Q: What does r2SCAN give for Laves phase RbBi2 (keeping the CsBi2 lattice) (remark: doubtful: the k-mesh, or the interpolation on it, may be too coarse)?
A: The density of states within about 0.2 eV of the Fermi level is 0.645 states/eV per atom.

Q: What does PBEsol give for FePd2Pt intermetallic (#47) (uniaxial strain ∥ [010]: -1.6%)?
A: The density of states within about 0.2 eV of the Fermi level is 0.976 states/eV per atom, the mean Fermi velocity is 3.152 10⁵ m/s, the spin polarisation near the Fermi level is -30.11 %, the largest spin moment on one atom is 3.105 μB, the energy relative to the unstrained cell is 1.567 meV/atom and the uniaxial stress, positive in tension is -2.074 GPa.

Task: estimate the revPBE result for Ni (Fm-3m).
Answer: density of states within about 0.2 eV of the Fermi level 1.583 states/eV per atom, mean Fermi velocity 2.942 10⁵ m/s, spin polarisation near the Fermi level -78.60 % and largest spin moment on one atom 0.653 μB
When it is measured, the ordered moment is 0.6 μB (for Ni, reduced to saturation at 0 K).

Q: What does PBEsol give for Mo2Ru3Ag3 intermetallic (#38) (applied [001]–[010] shear of +3.6%)?
A: The density of states within about 0.2 eV of the Fermi level is 0.676 states/eV per atom, the energy relative to the unstrained cell is 4.902 meV/atom and the shear stress is 2.890 GPa.

Q: What does MS2 give for copper monotelluride (CuTe) (#194)?
A: The density of states within about 0.2 eV of the Fermi level is 0.465 states/eV per atom and the mean Fermi velocity is 7.782 10⁵ m/s.

Task: estimate the LAK result for Re2S2SeTe (#156).
Answer: density of states within about 0.2 eV of the Fermi level 0.462 states/eV per atom, spin polarisation near the Fermi level 26.15 % and largest spin moment on one atom 1.107 μB

Task: estimate the LDA result for IrCoNiSi6 (iridium cobalt nickel silicide) (#107).
Answer: density of states within about 0.2 eV of the Fermi level 0.278 states/eV per atom

Task: estimate the r2SCAN result for SnGeSi (#44) (remark: doubtful).
Answer: density of states within about 0.2 eV of the Fermi level 0.031 states/eV per atom